First-principles data

Ti$_{2}$HfBa$_{3}$O$_{9}$ (#35) by PBE → electron band mass 0.66 m0
Ni$_{3}$O$_{4}$ (#227) by PBEsol → a-axis lattice constant 8.012 Å, density ρ 6.201 g/cm³, avg. NN distance r$_{NN}$ 1.891 Å
wurtzite GaAs (#186) by RPBE → mean atomic volume 25.0 A^3/atom [experiment: GaAs (F-43m): volume 22.59 Å³/atom (diffraction)]
ordered In$_{0.5}$Ga$_{0.5}$N (#156), ε_[11-20] = -2%, uniaxial by SevenNet-l3i5 (machine-learned potential) → total energy per atom referenced to zero strain 3.060 meV/atom, axial stress under uniaxial loading (tensile positive) -3.572 GPa
TaSi$_{2}$Ge$_{3}$ (#156) by PBE → mean atomic volume 22.9 A^3/atom
MnRh2O4 (Fd-3m) by PBE0 → magnetic moment per atom 0.00 μ_B/atom
shandite-type Sn$_{2}$Co$_{3}$S$_{2}$, ferromagnetic configuration by PBE → largest local magnetic moment (spin contribution) 0.350 Bohr magnetons [experiment: Sn2Co3S2 (rhombohedral shandite, R-3m): ordered moment 0.33 μB (single crystal, for Co, 10 K, SQUID hysteresis loop)]
Fe$_{3}$Zr$_{2}$Ge (#194), (0001) biaxial strain, ε = -2.4% by r²SCAN → mean atomic volume 14.5 A^3/atom
Na$_{5}$KS$_{6}$ (#38) by AM05 → mean atomic volume 24.4 A^3/atom
PdIrTi$_{2}$Si$_{4}$ (#6), (001) biaxial strain, ε = +1.5% by r²SCAN → calculated electronic band gap 0.00 eV
SnTiCa$_{2}$O$_{6}$ (#123) by r²SCAN → mean atomic volume 12.3 A^3/atom
BiSbS3, sheet, on the lattice of BiSbSe3 by PBE (remark: doubtful) → electron affinity (EA) 5.66 eV
In$_{8}$IrLa$_{2}$ (#123), (001) biaxial strain, ε = +2.4% by optB88-vdW → calculated electronic band gap 0.00 eV
Al$_{2}$GaScO$_{6}$ (#146) by PBE (remark: doubtful) → hole effective mass (harmonic mean over directions) 1.108 m0
Ni4GeSi3 (R3) by PET-OMat-S (machine-learned potential) → formation energy -0.32 eV per atom
CoIrMn$_{2}$ (#12), at 7.5 GPa by PBEsol (remark: not the ground state) → mean atomic volume 11.0 A^3/atom
Hf$_{2}$ZnMgO$_{6}$ (#146) by PBEsol → elastic modulus C$_{33}$ 225.6 GPa, elastic modulus C$_{44}$ 49.53 GPa, isotropic Poisson ratio (VRH) 0.331, polycrystalline longitudinal sound velocity 5.559 km s⁻¹, speed of sound (shear waves, polycrystal) 2.797 km s⁻¹, Debye temperature from elastic constants 414.4 K
Mn$_{4}$CaO$_{9}$ (#85) by PBE+U → a-axis lattice constant 8.558 Å, length of lattice vector c 4.865 Å
L10 ZnPd by PBEsol → a-axis lattice constant 2.851 Å, length of lattice vector c 3.372 Å, density ρ 10.41 g/cm³, avg. NN distance r$_{NN}$ 2.628 Å, shortest Pd nearest-neighbour distance 2.628 Å, maximum first-shell Pd–neighbour separation r$_{max}$ 2.851 Å [experiment: a = 2.899, c = 3.346 Å (diffraction)]
Cd$_{2}$Zr (#227) by PET-OMat-S (machine-learned potential) → bulk elastic modulus 87 GPa
GaAl$_{5}$Sb$_{6}$ (#157) by PBE → calculated electronic band gap 0.71 eV
hcp Mn (P63/mmc) by MACE-MPA-0 (machine-learned potential) → energy relative to the face-centred cubic (fcc) structure -26.76 meV/atom
Zr2CSi (Pmmn), at 3 GPa by PBE → mean atomic volume 15.9 A^3/atom
Fe$_{2}$MnCu$_{3}$O$_{6}$ (#2) by PBE+U → largest local magnetic moment (spin contribution) 4.470 Bohr magnetons
TiGeSi (#15), (001) biaxial strain, ε = -1.6% by PBEsol → DOS near E$_{F}$ (about ±0.2 eV) 0.363 states/eV per atom, total energy per atom referenced to zero strain 8.596 meV/atom, average of the two in-plane principal stresses (tension taken as positive) -5.438 GPa
Ge$_{2}$CO$_{2}$, two-dimensional crystal, under an in-plane biaxial strain of -3% by PBE+D3(BJ) → calculated direct band gap 1.880 eV
NiFeB$_{2}$ (#38), ε_[010] = -1.2%, uniaxial by LDA → a-axis lattice constant 3.017 Å, cell length b 2.773 Å, length of lattice vector c 7.203 Å, density ρ 7.503 g/cm³, avg. NN distance r$_{NN}$ 1.944 Å, shortest B nearest-neighbour distance 1.835 Å
NbNa$_{3}$O$_{8}$ (#121), (001) biaxial strain, ε = +2% by PBE → (001) out-of-plane strain -2.007 %
Ag2BrI (C2/m), +2.4% shear strain between [010] and [100] by GFN1-xTB (tight binding) → electron band mass 0.42 m0
ε-NbN (#194) by r²SCAN → DOS near E$_{F}$ (about ±0.2 eV) 0.622 states/eV per atom
Ag$_{4}$TeO$_{5}$ (#2), (010) biaxial strain, ε = +1% by mBJ → calculated direct band gap 0.837 eV
SnSiO$_{3}$, two-dimensional crystal by WC → electron affinity (EA) 1.86 eV